Calculated properties

HSE06+D3 run on PdSeO3 (space group C2/m) finished: theoretical bandgap energy = 2.54 eV [lab value: PdSeO3 (P21/m): optical gap = 2.71 eV (nanostructure, 2 layers, UV-vis absorption)]
HSE run on LuAgSe2 (space group P-3m1) finished: theoretical bandgap energy = 1.95 eV